Compound, Symmetry, Case, expt., Method, Result
K4MgAsP, R3m, -, -, PET-OMat-S (machine-learned potential), elastic constant C44 6.41 GPa; Poisson's ratio ν_H in the Hill approximation 0.265; longitudinal sound velocity v_l (polycrystalline) 3.797 km/s; polycrystalline shear wave velocity 2.149 km/s; θ_D from elastic constants 210.7 K
HfFe4Cu, F-43m, -, -, HSE06, elastic constant C44 79.79 GPa; maximum site-projected spin moment 2.953 μ_B; Poisson's ratio ν_H in the Hill approximation 0.268; longitudinal sound velocity v_l (polycrystalline) 4.885 km/s; polycrystalline shear wave velocity 2.749 km/s; θ_D from elastic constants 376.0 K
Ru2Co5, R-3m, -, -, SevenNet-0 (machine-learned potential), elastic constant C44 47.41 GPa; Poisson's ratio ν_H in the Hill approximation 0.392; longitudinal sound velocity v_l (polycrystalline) 6.179 km/s; polycrystalline shear wave velocity 2.601 km/s; θ_D from elastic constants 380.3 K
CaSnTeO6, P312, -, -, MACE-MPA-0 (machine-learned potential), elastic constant C44 39.48 GPa; Poisson's ratio ν_H in the Hill approximation 0.282; longitudinal sound velocity v_l (polycrystalline) 5.654 km/s; polycrystalline shear wave velocity 3.114 km/s; θ_D from elastic constants 428.6 K
La2Pd4Al3Si, P-4m2, with the lattice vectors of La2Pd4Ga3Si, -, SevenNet-0 (machine-learned potential), elastic constant C44 14.53 GPa; Poisson's ratio ν_H in the Hill approximation 0.426; longitudinal sound velocity v_l (polycrystalline) 4.128 km/s; polycrystalline shear wave velocity 1.483 km/s; θ_D from elastic constants 185.7 K
ε-titanium monoxide, -, -, "TiO (phase not stated): Debye temperature = 436 K (calorimetric, from heat capacity near 40 K, apparently counted per formula unit rather than per atom)", MACE-MPA-0 (machine-learned potential), elastic constant C44 73.04 GPa; Poisson's ratio ν_H in the Hill approximation 0.340; longitudinal sound velocity v_l (polycrystalline) 7.192 km/s; polycrystalline shear wave velocity 3.538 km/s; θ_D from elastic constants 543.6 K
RhGe2, Fm-3m, -, -, PBEsol, elastic constant C44 20.50 GPa; Poisson's ratio ν_H in the Hill approximation 0.437; longitudinal sound velocity v_l (polycrystalline) 4.506 km/s; polycrystalline shear wave velocity 1.509 km/s; θ_D from elastic constants 199.4 K
Ag3Ni3Al, R3m, -, -, SevenNet-l3i5 (machine-learned potential), elastic constant C44 22.63 GPa; Poisson's ratio ν_H in the Hill approximation 0.381; longitudinal sound velocity v_l (polycrystalline) 4.019 km/s; polycrystalline shear wave velocity 1.762 km/s; θ_D from elastic constants 242.3 K
RuCo3GeSi3, R3, -, -, PET-OMat-S (machine-learned potential), elastic constant C44 96.17 GPa; Poisson's ratio ν_H in the Hill approximation 0.293; longitudinal sound velocity v_l (polycrystalline) 6.515 km/s; polycrystalline shear wave velocity 3.524 km/s; θ_D from elastic constants 513.1 K
BaCa3Mg4Bi4H4, I4mm, -, -, PET-OMAD-S (machine-learned potential), elastic constant C44 24.38 GPa; Poisson's ratio ν_H in the Hill approximation 0.253; longitudinal sound velocity v_l (polycrystalline) 3.427 km/s; polycrystalline shear wave velocity 1.972 km/s; θ_D from elastic constants 231.2 K
Be3HgSe4, P-43m, -, -, LDA, elastic constant C44 43.03 GPa; Poisson's ratio ν_H in the Hill approximation 0.301; longitudinal sound velocity v_l (polycrystalline) 4.564 km/s; polycrystalline shear wave velocity 2.437 km/s; θ_D from elastic constants 303.2 K
CrFe2Ni5, I4/mmm, -, -, MEAM (force field), elastic constant C44 103.0 GPa; Poisson's ratio ν_H in the Hill approximation 0.310; longitudinal sound velocity v_l (polycrystalline) 5.903 km/s; polycrystalline shear wave velocity 3.099 km/s; θ_D from elastic constants 459.4 K
HfPd2In, P4/mmm, -, "HfPd2In (Heusler, Fm-3m): Debye temperature = 243 K (ceramic, calorimetric, specific heat)", PET-OMat-S (machine-learned potential), elastic constant C44 44.89 GPa; Poisson's ratio ν_H in the Hill approximation 0.400; longitudinal sound velocity v_l (polycrystalline) 3.816 km/s; polycrystalline shear wave velocity 1.558 km/s; θ_D from elastic constants 200.2 K
Li2TiI6, P-31m, -, -, PET-OMAD-S+D3(BJ) (machine-learned potential), elastic constant C44 12.83 GPa; Poisson's ratio ν_H in the Hill approximation 0.244
MoPd3, P63/mmc, -, -, PET-OMat-S (machine-learned potential), elastic constant C44 63.12 GPa; Poisson's ratio ν_H in the Hill approximation 0.338; longitudinal sound velocity v_l (polycrystalline) 5.263 km/s; polycrystalline shear wave velocity 2.604 km/s; θ_D from elastic constants 351.8 K
Hf3Cr2C2N3, R3m, -, -, MACE-MPA-0 (machine-learned potential), elastic constant C44 156.3 GPa; Poisson's ratio ν_H in the Hill approximation 0.238; longitudinal sound velocity v_l (polycrystalline) 6.265 km/s; polycrystalline shear wave velocity 3.671 km/s; θ_D from elastic constants 552.2 K
CsNa2AsSe4, I-42m, on the lattice of CsNa2SbSe4, -, PET-OMat-S (machine-learned potential), elastic constant C44 5.42 GPa; Poisson's ratio ν_H in the Hill approximation 0.289; longitudinal sound velocity v_l (polycrystalline) 2.523 km/s; polycrystalline shear wave velocity 1.373 km/s; θ_D from elastic constants 139.1 K
Ba4Zr3O10, I4/mmm, -, -, rigid-ion Morse (force field), elastic constant C44 45.71 GPa; Poisson's ratio ν_H in the Hill approximation 0.278; longitudinal sound velocity v_l (polycrystalline) 6.274 km/s; polycrystalline shear wave velocity 3.477 km/s; θ_D from elastic constants 460.4 K
Rh8Ni, I4/mmm, -, -, GFN1-xTB (tight binding), elastic constant C44 61.69 GPa; Poisson's ratio ν_H in the Hill approximation 0.346; longitudinal sound velocity v_l (polycrystalline) 4.654 km/s; polycrystalline shear wave velocity 2.256 km/s; θ_D from elastic constants 312.9 K
Cr2FePtNi2, P4mm, -, -, MACE-MPA-0 (machine-learned potential), elastic constant C44 136.3 GPa; Poisson's ratio ν_H in the Hill approximation 0.275; longitudinal sound velocity v_l (polycrystalline) 5.232 km/s; polycrystalline shear wave velocity 2.914 km/s; θ_D from elastic constants 417.8 K
B2 InY, Pm-3m, -, -, optB88-vdW, elastic constant C44 41.92 GPa; Poisson's ratio ν_H in the Hill approximation 0.351
Mg2TaPt4Si3, P-4m2, -, -, r²SCAN, elastic constant C44 22.56 GPa; Poisson's ratio ν_H in the Hill approximation 0.400; longitudinal sound velocity v_l (polycrystalline) 4.435 km/s; polycrystalline shear wave velocity 1.809 km/s; θ_D from elastic constants 237.7 K
Cd3ZnSTe3, R3m, -, -, Stillinger-Weber (force field), elastic constant C44 20.60 GPa; Poisson's ratio ν_H in the Hill approximation 0.296; longitudinal sound velocity v_l (polycrystalline) 3.752 km/s; polycrystalline shear wave velocity 2.019 km/s; θ_D from elastic constants 215.8 K
Ni9AuSn2, P4/mmm, -, -, MACE-MPA-0 (machine-learned potential), elastic constant C44 100.3 GPa; Poisson's ratio ν_H in the Hill approximation 0.304; longitudinal sound velocity v_l (polycrystalline) 5.103 km/s; polycrystalline shear wave velocity 2.709 km/s; θ_D from elastic constants 384.9 K
Al5P2AsSb2, I-4m2, -, -, PET-OMAD-S+D3(BJ) (machine-learned potential), elastic constant C44 43.69 GPa; Poisson's ratio ν_H in the Hill approximation 0.300; H_V (empirical estimate) 4.888 GPa; longitudinal sound velocity v_l (polycrystalline) 5.573 km/s; polycrystalline shear wave velocity 2.976 km/s; θ_D from elastic constants 346.0 K
TiTa4Re5, P4/mmm, with the lattice vectors of TiTa4Mn5, -, PET-OMat-S (machine-learned potential), elastic constant C44 187.4 GPa; Poisson's ratio ν_H in the Hill approximation 0.318; longitudinal sound velocity v_l (polycrystalline) 6.022 km/s; polycrystalline shear wave velocity 3.112 km/s; θ_D from elastic constants 428.9 K
Zr8In4GaSn3, I4/mmm, -, -, PET-OMat-S (machine-learned potential), elastic constant C44 60.91 GPa; Poisson's ratio ν_H in the Hill approximation 0.335; longitudinal sound velocity v_l (polycrystalline) 4.278 km/s; polycrystalline shear wave velocity 2.131 km/s; θ_D from elastic constants 254.4 K
Co4PtCu, P-6, -, -, PET-OMat-S (machine-learned potential), elastic constant C44 67.79 GPa; Poisson's ratio ν_H in the Hill approximation 0.317; longitudinal sound velocity v_l (polycrystalline) 5.051 km/s; polycrystalline shear wave velocity 2.616 km/s; θ_D from elastic constants 381.8 K
PdAu3Ga6, P3m1, -, -, MACE-MPA-0 (machine-learned potential), elastic constant C44 20.75 GPa; Poisson's ratio ν_H in the Hill approximation 0.431
Cd3Y2O6, R3m, -, -, MACE-MPA-0 (machine-learned potential), elastic constant C44 20.90 GPa; Poisson's ratio ν_H in the Hill approximation 0.380; longitudinal sound velocity v_l (polycrystalline) 5.035 km/s; polycrystalline shear wave velocity 2.215 km/s; θ_D from elastic constants 292.1 K
MgGeBi2, P4/mmm, -, -, PET-OMat-S (machine-learned potential), elastic constant C44 4.67 GPa; Poisson's ratio ν_H in the Hill approximation 0.428; longitudinal sound velocity v_l (polycrystalline) 2.665 km/s; polycrystalline shear wave velocity 0.943 km/s; θ_D from elastic constants 106.7 K
MgCeRu2P2, P-3m1, -, -, PET-OMat-S (machine-learned potential), elastic constant C44 65.81 GPa; Poisson's ratio ν_H in the Hill approximation 0.270; longitudinal sound velocity v_l (polycrystalline) 5.591 km/s; polycrystalline shear wave velocity 3.138 km/s; θ_D from elastic constants 407.6 K